Compound; Symmetry; Case; Theory; Volume [Å³/atom]; experimental value
Sn2NiPdCu4; No. 25; -3% isotropic strain within the (001) plane; MACE-MPA-0 (machine-learned potential); 14; -
TiKPBr2; No. 187; -; PET-MAD-S 1.6 (machine-learned potential); 28; -
Hg3S2Se; C2; -1% biaxial strain in the (001) plane; PBE+D3(BJ); 24; -
V3MgSr5O12; No. 157; -; PBE+U; 14; -
CuPt-ordered InP0.5As0.5; -; -; DFT (PBEsol); 27; -
hexagonal ZnS; -; +1% isotropic strain within the (10-10) plane; PET-OMat-S (machine-learned potential); 20; unstrained ZnS (P63mc): volume = 19.81 Å³/atom (diffraction)
RuMo7; No. 229; -; DFT-LDA; 15; -
Ta10Ge5Si; Fmm2; -1.2% biaxial strain in the (001) plane; MACE-MPA-0 (machine-learned potential); 16; -